{"compound": "GaInSSe", "space_group": "P3m1", "method": "PET-OMAD-S+D3(BJ) (machine-learned potential)", "mean atomic volume [Å^3/atom]": 24}
{"compound": "tungsten trisulfide", "space_group": "P4/ncc", "method": "rev-vdW-DF2", "mean atomic volume [Å^3/atom]": 24}
{"compound": "SnPbSb₂", "space_group": "P6̄m2", "method": "MACE-MPA-0 (machine-learned potential)", "mean atomic volume [Å^3/atom]": 38}
{"compound": "Al₂BaP₂", "space_group": "P6₃/mmc", "method": "MACE-MPA-0 (machine-learned potential)", "mean atomic volume [Å^3/atom]": 24}
{"compound": "PbTiSrBaO₆", "space_group": "Cm", "method": "MACE-MPA-0 (machine-learned potential)", "mean atomic volume [Å^3/atom]": 14}
{"compound": "Nb₂Ta₃Si₅", "space_group": "Immm", "method": "DFT-PBEsol", "mean atomic volume [Å^3/atom]": 17}
{"compound": "Sn₂ZnCdO₆", "space_group": "R3", "method": "MACE-MPA-0 (machine-learned potential)", "mean atomic volume [Å^3/atom]": 13}
{"compound": "K2NaSb", "space_group": "P63mc", "method": "DFT (r2SCAN)", "mean atomic volume [Å^3/atom]": 39}
{"compound": "PbGeCl₄", "space_group": "C2/m", "method": "optB88-vdW", "mean atomic volume [Å^3/atom]": 27}
{"compound": "tin dioxide", "space_group": "P4₂/nmc", "method": "DFT-PBE", "remark": "doubtful", "mean atomic volume [Å^3/atom]": 12, "measured": "SnO2 (P42/mnm): volume 11.92 Å³/atom (diffraction)"}
{"compound": "Ni2AuInBi", "space_group": "P3m1", "method": "DFT-PBEsol", "mean atomic volume [Å^3/atom]": 18}
{"compound": "Al₂GaInSe₆", "space_group": "R3", "method": "MACE-MPA-0 (machine-learned potential)", "mean atomic volume [Å^3/atom]": 23}
{"compound": "Al₃Ga₂InAs₆", "space_group": "Cm", "method": "PET-OMAD-S (machine-learned potential)", "mean atomic volume [Å^3/atom]": 24}
{"compound": "Al₂In₆Sb₅As₃", "space_group": "C2", "method": "MACE-MPA-0 (machine-learned potential)", "mean atomic volume [Å^3/atom]": 32}
{"compound": "Ti2CSi", "space_group": "Pmc21", "method": "PET-OMat-S (machine-learned potential)", "mean atomic volume [Å^3/atom]": 12}
{"compound": "Zn₂CdTe₃", "space_group": "P3m1", "method": "bond-order (force field)", "mean atomic volume [Å^3/atom]": 29}
{"compound": "LaNiPt4", "space_group": "Cmmm", "method": "DFT-PBE", "mean atomic volume [Å^3/atom]": 18}
{"compound": "Mg₂CaAs₂", "space_group": "C2/m", "method": "DFT-PBE", "mean atomic volume [Å^3/atom]": 24, "measured": "Mg2CaAs2 (P-3m1): volume 23.26 Å³/atom (diffraction)"}
{"compound": "zinc-blende ZnS", "space_group": "F-43m", "method": "revPBE", "mean atomic volume [Å^3/atom]": 21, "measured": "volume 19.09 Å³/atom (diffraction)"}
{"compound": "Li₂CS₂O", "space_group": "Cc", "method": "DFT-PBEsol", "mean atomic volume [Å^3/atom]": 15}
{"compound": "MoReO₆", "space_group": "P4mm", "method": "DFT-PBEsol", "mean atomic volume [Å^3/atom]": 14}
{"compound": "rhombohedral BaTiO3", "space_group": "R3m", "method": "DFT-PBE", "mean atomic volume [Å^3/atom]": 14, "measured": "volume 12.85 Å³/atom (diffraction)"}
{"compound": "scheelite-type silver pertechnetate", "space_group": "I4₁/a", "method": "DFT-PBE", "mean atomic volume [Å^3/atom]": 15, "measured": "volume 13.84 Å³/atom (100 K, diffraction)"}
{"compound": "Au", "space_group": "Im-3m", "method": "MACE-MPA-0 (machine-learned potential)", "mean atomic volume [Å^3/atom]": 18, "measured": "Au (Fm-3m): volume 16.88 Å³/atom (293 K, diffraction)"}